First-principles data

Within rev-vdW-DF2, gallium(III) phosphide (GaP) in P6_3/mmc is found to have an isotropic shear modulus μ (Hill approximation) of 15.56 GPa, a VRH Young's modulus of 41.16 GPa, an elastic stiffness coefficient c11 of 172.1 GPa, an elastic stiffness coefficient c12 of 97.35 GPa and an elastic stiffness coefficient c13 of 2.02 GPa. As measured, GaP (F-43m) has a shear modulus of 56 GPa (polycrystal, 298 K) and a Young's modulus of 139 GPa (polycrystal, 298 K). Within PET-MAD-S 1.6 (machine-learned potential), Ti3MoSi3Ge in Pm (remark: without LO-TO splitting) is found to have a top zone-centre optical mode of 445 cm-1. LuGa3O6 in R3 was studied in HSE06@PBE, where its calculated band gap equals 4.30 eV. Within DFT (PBEsol), AgLaNCl in R3m (+1% biaxial strain parallel to (0001)) is found to have a volume per atom of 19.9 Å³/atom. Ge3CO8 in C2 was studied in DFT (LDA), where its calculated band gap equals 3.36 eV. Within PET-OMat-S (machine-learned potential), Mg2Si in Fm-3m is found to have an isotropic shear modulus μ (Hill approximation) of 45.83 GPa, a VRH Young's modulus of 110.0 GPa, an elastic stiffness coefficient c11 of 126.9 GPa, an elastic stiffness coefficient c12 of 28.28 GPa, an elastic stiffness coefficient c44 of 43.64 GPa and a Poisson's ratio ν_H in the Hill approximation of 0.200. In experiments on it, the shear modulus is 47.6 GPa (Voigt average from measured stiffnesses), the Young's modulus is 120 GPa (antifluorite), the C11 is 121 GPa, the C12 is 22 GPa (300 K), the C44 is 46.4 GPa and the Poisson's ratio is 0.18. IrSb3 in Im-3 (-1.6% uniaxial strain along [111]) was studied in DFT (r2SCAN), where its lattice parameter along the a axis equals 9.305 Å, its theoretical density equals 9.196 g cm⁻³, its mean distance to the closest neighbouring atom equals 2.625 Å, its shortest bond length from Ir to its first coordination sphere equals 2.621 Å, its longest Ir bond length in the first coordination shell equals 2.636 Å and its strain averaged over the two transverse directions equals 0.438 %. In the lab, unstrained IrSb3 (Im-3) shows a = 9.253 Å. In the lab, unstrained IrSb3 (skutterudite, Im-3) shows a density of 9.35 g/cm³ (298 K, X-ray density). D03 Fe3Ga in Fm-3m was studied in DFT (r2SCAN), where its mean density of states in a window of roughly ±0.2 eV centred on E_F equals 0.921 states/eV per atom, its Fermi velocity averaged over the Fermi surface equals 3.006 10⁵ m/s, its spin polarisation near the Fermi level equals -62.78 % and its largest atomic spin magnetic moment equals 2.515 Bohr magnetons. As measured, it has an ordered moment of 1.7 μB (for Fe). K4ZnP2 in C222_1 was studied in RPBE (remark: doubtful), where its hole effective mass (harmonic mean over directions) equals 4.644 m_0. Within DFT (r2SCAN), A15 Nb3Pt (-1% biaxial strain parallel to (001)) is found to have a mean density of states in a window of roughly ±0.2 eV centred on E_F of 1.179 states/eV per atom, an E_strained − E_unstrained of 5.350 meV/atom and a half-trace of the in-plane stress tensor (compression negative) of -4.779 GPa. TiGeO4 in P-4m2 was studied in DFT (PBE), where its volume per atom equals 10.3 Å³/atom. Within rev-vdW-DF2, CdI2-type ferrous iodide is found to have a theoretical density of 5.639 g cm⁻³, a mean distance to the closest neighbouring atom of 2.803 Å, a lattice parameter along the a axis of 3.961 Å, a cell length c of 6.711 Å and a mean distance between the iodine site and the 3 closest atoms of 2.803 Å. Experimentally, FeI2 (P-3m1) has a density of 5.39 g/cm³ (C6) and a = 4.04, c = 6.74 Å (CdI2 type). Within DFT (r2SCAN), Sr2RuTaO6 in P4/mmm is found to have a magnetization M of 0.11 μB/atom. Within DFT (PBEsol), Hf2VN3 in P2/m is found to have a volume per atom of 10.6 Å³/atom. ScCuSi in P-62m was studied in SevenNet-0 (machine-learned potential), where its enthalpy of formation equals -0.69 eV/atom. Within vdW-DF-cx, TiSn3Se8 in R-3m is found to have a mean density of states in a window of roughly ±0.4 eV centred on E_F of 0.466 states/eV per atom. Within B3LYP, ordered Sc0.75Al0.25N in P-43m (uniaxially strained by -0.75% along [110]) is found to have a calculated minimum direct band gap of 4.097 eV. Within GFN1-xTB (tight binding), W2MoReS8 in P3m1 (-1.6% biaxial strain parallel to (0001)) (remark: doubtful: it relaxed to a cell whose proportions differ from the given one's by over 8%) is found to have a mean density of states in a window of roughly ±0.4 eV centred on E_F of 0.235 states/eV per atom, an E_strained − E_unstrained of 6.169 meV/atom and a half-trace of the in-plane stress tensor (compression negative) of -3.510 GPa. ScBi2SbTe6 in R3m (+1.2% biaxial strain parallel to (0001)) was studied in DFT (LDA), where its conduction-band effective mass equals 0.28 m_0. WS2 in P63/mmc (+0.8% biaxial strain in the (0001) plane) was studied in GFN1-xTB (tight binding), where its volume per atom equals 17.3 Å³/atom. Experimentally, unstrained WS2 (P63/mmc) has a volume of 17.68 Å³/atom (diffraction). ordered Sn0.25Ge0.75O2 in Cmmm (uniaxially strained by -4.5% along [001]) was studied in WC, where its hole effective mass (harmonic mean over directions) equals 1.421 m_0. Within DFT (LDA), MnFe3B4 in Pm (+2% biaxial strain parallel to (001)) is found to have a mean density of states in a window of roughly ±0.2 eV centred on E_F of 0.681 states/eV per atom, a spin polarisation near the Fermi level of -71.86 % and a largest atomic spin magnetic moment of 1.512 Bohr magnetons. Within DFT (PBE), a two-dimensional structure of ordered W0.5Mo0.5Te2 (uniaxial strain of -2% parallel to the shortest primitive vector) (remark: doubtful: it includes the strain energy of another functional's geometry) is found to have an E_strained − E_unstrained of 7.959 meV/atom. Within DFT (PBE), a two-dimensional structure of ordered Bi2S1.5Te1.5 (uniaxial strain of +2% in the sheet plane, transverse to the shortest primitive vector) (remark: doubtful) is found to have a CBM depth below vacuum of 4.36 eV.